Simulation summary

rev-vdW-DF2 run on CsCl-type RuV, +1% biaxial strain parallel to (110) finished: volume = 13.5 Å³ per atom [measured: unstrained RuV (Pm-3m): volume 13.37 Å³/atom (diffraction)]
r²SCAN+D3(BJ) run on ZrSe₂ (zirconium diselenide) [R-3m], +0.75% biaxial strain parallel to (0001) finished: volume = 26.5 Å³ per atom
HISS run on ordered Hg₀.₇₅Zn₀.₂₅S₀.₂₅Te₀.₇₅ [R3m], +2.4% biaxial strain parallel to (11-20) finished: volume = 31.4 Å³ per atom
vdW-DF2 run on IrCrSe [Cmcm] finished: volume = 20.1 Å³ per atom
MACE-MPA-0 (machine-learned potential) run on AlAgGeO₄ [I-4] finished: volume = 15.1 Å³ per atom
PET-OMat-S (machine-learned potential) run on Be₄CsP₃ [P4/mmm] finished: volume = 17.2 Å³ per atom
r²SCAN+SOC run on MgZrZn [P4/nmm] finished: volume = 19.5 Å³ per atom
GGA-PBEsol run on Cu₂TlCsBr₃Cl [P1], +1.2% biaxial strain parallel to (001) finished: volume = 33.0 Å³ per atom
r²SCAN run on ferroelectric orthorhombic hafnia, +0.5% axial strain in the [100] direction finished: volume = 11.2 Å³ per atom [measured: unstrained HfO2 (P21/c): volume 11.53 Å³/atom (diffraction)]
r²SCAN run on FeSn2 [Fmmm] finished: volume = 19.2 Å³ per atom [measured: FeSn2 (I4/mcm): volume 18.97 Å³/atom (diffraction)]
r²SCAN+D3(BJ) run on ordered AgGaS₁.₅Te₀.₅ [P3m1], under an applied pressure of 1 GPa finished: volume = 23.0 Å³ per atom
r²SCAN+rVV10 run on ordered GaP₀.₅As₀.₃₇₅Sb₀.₁₂₅ [P3m1] finished: volume = 21.9 Å³ per atom
r²SCAN run on Lu2BiAsO8 [C2], +1.2% biaxial strain in the (001) plane (remark: doubtful: the cells may differ in a second way, such as a distortion that only some of them made, so their differences needn't come from the stated change) finished: volume = 12.2 Å³ per atom
r²SCAN+SOC run on GeTe₂ (germanium ditelluride) [Fdd2] finished: volume = 38.4 Å³ per atom
BEEF-vdW run on GaCuAgSc [F-43m] finished: volume = 16.9 Å³ per atom
B3LYP run on Zn₃Si₂GeP₆ [C2] finished: volume = 20.1 Å³ per atom